Calculated properties

compound	symmetry	case	method	result	lab value
β-Si3N4	P63/m	(0001) surface, 4.4 Å film	r2SCAN	electron affinity 4.38 eV	Si3N4 (amorphous): electron affinity = 2.1 eV
ordered In0.75Ga0.25Te0.5Se0.5	P3m1, No. 156	neutral Ga monovacancy, pure-element reservoirs, 32-atom supercell	r2SCAN+D3(BJ)	formation enthalpy 2.31 eV	-
Sb4Se3Te3	C2/m	sheet, 1 layer	PET-OMat-S+D3(BJ) (machine-learned potential)	ΔHf -0.13 eV/atom	-
orthorhombic strontium hafnium oxide (001) surface	Pnma, No. 62	5.7 Å thick	PBEsol	calculated minimum vertical band gap 3.285 eV	SrHfO3 (Pnma): band gap = 6.1 eV (film, spectroscopic ellipsometry)
GaAl2As3 (010) surface	Imm2, No. 44	12.1 Å thick	r2SCAN	mean nearest-neighbour (NN) spacing 2.439 Å; slab thickness between the outermost nuclei 10.51 Å; separation of the closest pair of atoms 2.420 Å	-
CoFe	R-3m	-	PBE	density of states within about 0.2 eV of the Fermi energy 1.083 states/eV per atom; mean Fermi speed 2.872 10⁵ m/s; spin polarization ratio near the Fermi energy -63.89 %; maximum local spin moment 2.537 μB	CoFe (Pm-3m): ordered moment = 2.9 μB (for Fe, ordered alloy, neutron diffraction and magnetometer)
HfZr2N3	P-3m1	(10-10) surface, 5.5 Å film	WC	density of states within about 0.2 eV of the Fermi energy 0.481 states/eV per atom	-
PbSnSSe	R3m, No. 160	-	LDA	bulk modulus 62 GPa	-
B20 cobalt monosilicide	P213, No. 198	Zn atom occupying a Si lattice site, 1/16 substitution	PBEsol	lattice parameter a 4.399 Å; mean dopant–neighbour distance over the 13 closest atoms 2.553 Å; lattice volume change on a per-atom basis 0.827 %	-
ordered AlAs0.4Sb0.6 (100) surface	I-4m2, No. 119	6.3 Å thick	LAK	electron affinity 4.92 eV	-
WSSe	R3m, No. 160	2D form, 2-layer	PBE+D3(BJ)	calculated minimum vertical band gap 1.257 eV	WSSe (alloy, P63/mmc): optical gap = 1.77 eV (1 layer, micro-photoluminescence peak)
BiSb3Se2Te4	Pm	sheet, 1 layer	HSE06@PBE	calculated band gap Eg 1.07 eV	-
ordered W0.5Mo0.5S1.25Se0.75	P3m1, No. 156	neutral W monovacancy (site 1 of 2), 36-site supercell	PBE	maximum local spin moment 0.000 μB	-
Ti5CN4	Immm, No. 71	-	PET-OMat-S (machine-learned potential)	VRH shear modulus G 169.0 GPa; Young's modulus E in the Hill approximation 418.7 GPa; Voigt-Reuss-Hill Poisson ratio ν_VRH 0.239; longitudinal acoustic velocity (polycrystalline average) 9.688 km/s; vt (polycrystal) 5.676 km/s; Debye temperature from elastic constants 877.7 K	Ti5CN4 (alloy, Fm-3m): Young's modulus = 451 GPa (298 K, sound velocity), Poisson's ratio = 0.212 (298 K, sound velocity)
germanium carbide (GeC)	-	2D form	PBE	electron affinity 2.78 eV	-
TiAlN2 (11-20) surface	P3m1, No. 156	6.3 Å thick	PBEsol	γ_surf 1.77 J m⁻²	-